First-principles data

HSE06+BSE gives AlN (F-43m) (+1.2% shear strain between [001] and [110]) a 589 nm refractive index with excitonic contributions included of 2.274. In the lab, unstrained AlN (P63mc) shows a refractive index of 2.15 (infrared).
DFT (LDA) predicts that Ca2Hg2SiGe (P-6m2, hexagonal) has a density of electronic states g(E) within roughly 0.2 eV on either side of the Fermi level of 0.195 states/eV per atom, a G_Hill of 34.37 GPa, a Young's modulus E in the Hill approximation of 85.95 GPa, an elastic constant C11 of 142.9 GPa, an elastic constant C12 of 58.80 GPa and an elastic constant C13 of 31.77 GPa.
DFT-PBEsol gives Pd4Cu (Fmmm, orthorhombic) a density of electronic states g(E) within roughly 0.4 eV on either side of the Fermi level of 1.419 states/eV per atom.
r²SCAN+D3(BJ) predicts that TiClI3 (P6_3mc, hexagonal) (at 3 GPa) (remark: without LO-TO splitting) has a highest optical phonon frequency at Γ of 466 1/cm.
OFR2 predicts that LiAg3 (Pm-3m) has a heat of formation of -0.1 eV per atom.
AM05 gives Mn3Pt2 (P4/mmm, tetragonal) (-1% uniaxial strain along [100]) (remark: not the ground state; doubtful) a magnetic moment of 1.8 μ_B/atom.
DFT (r2SCAN) gives BaCu2TiO3Se (P1, triclinic) an electron band mass of 1.86 m₀.
DFT (LDA) predicts that Bi2Te5 (C2/m) has an atomic volume of 35 A^3/atom.
DFT (r2SCAN) predicts that SrPb2SnTe4 (P4/mmm, tetragonal) has an atomic volume of 35 A^3/atom.
mBJ gives ZnAlAsSe (R3m, rhombohedral) a calculated electronic band gap of 2.7 eV.
hybrid DFT (HSE06) predicts that Ba2Sr2In3GaAl4 (I4mm) has a heat of formation of -0.4 eV per atom.
r²SCAN+rVV10 predicts that niobium monoarsenide (I4_1md, tetragonal) has an atomic volume of 18 A^3/atom. In the lab, it shows a volume of 17.39 Å³/atom (diffraction).
DFT-PBEsol gives Al3InSi2S2 (C2, monoclinic) a direction-averaged hole mass mh (harmonic mean) of 0.628 m₀, a G_Hill of 29.69 GPa, a Young's modulus E in the Hill approximation of 77.19 GPa, a maximum phonon frequency at Γ (simulation cell) of 465.4 1/cm, an enthalpy of mixing ΔH_mix from the I-42d end members Al2SiS and In2SiS of -4.358 meV per atom and a Voigt-Reuss-Hill Poisson ratio ν_VRH of 0.300.
mBEEF gives YLuSi2O7 (C2, monoclinic) an electron band mass of 0.56 m₀.
DFT-PBEsol gives Mg2Mo3O8 (P6_3mc, hexagonal) (remark: doubtful: the cells may differ in a second way, such as a distortion that only some of them made, so their differences needn't come from the stated change) a heat of formation of -2.3 eV per atom.
DFT (LDA) gives Ag2ZrP2 (P-3m1, trigonal) (remark: without LO-TO splitting) a highest optical phonon frequency at Γ of 306 1/cm.
PBEsol on HSE06 bands+SOC predicts that GaBP2 (P-4m2) (+0.8% uniaxial strain along [100]) has an electron mobility (directional average, 300 K) of 1268 cm²/(V s) and an electron mobility μe at 300 K averaged over directions normal to the stress axis of 1434 cm²/(V s).
r²SCAN+D3(BJ) gives HfMo3S5Te3 (P3m1, trigonal) a magnetic moment of 0.1 μ_B/atom.
DFT (r2SCAN) gives ZnSiN2 (I-42d) (+2% biaxial strain in the (110) plane) (remark: without LO-TO splitting) a highest optical phonon frequency at Γ of 865 1/cm.
PET-MAD-S 1.6+D3(BJ) (machine-learned potential) predicts that BaCu2GeSe4 (I222, orthorhombic) (+0.75% biaxial strain in the (001) plane) has a strain energy of 0.671 meV per atom and a mean in-plane normal stress in the tension-positive convention of 0.567 GPa.
hybrid DFT (HSE06) predicts that CsNaZn2P2 (P4mm, tetragonal) has a calculated electronic band gap of 1.2 eV.
HSEsol gives CsK2ScP2O8 (P-3m1, trigonal) (+1.2% uniaxial strain along [11-20]) a calculated minimum direct band gap of 6.300 eV, a strain energy of 0.877 meV per atom and a uniaxial stress (+ tensile, − compressive) of 1.630 GPa.
BEEF-vdW predicts that SnGe2 (P-3m1, trigonal) (-1% biaxial strain in the (0001) plane) has a density of electronic states g(E) within roughly 0.2 eV on either side of the Fermi level of 0.071 states/eV per atom, a strain energy of 2.143 meV per atom and a mean in-plane normal stress in the tension-positive convention of -1.098 GPa.
rSCAN gives KGaSi (P6_3/mmc, hexagonal) an electron band mass of 0.32 m₀.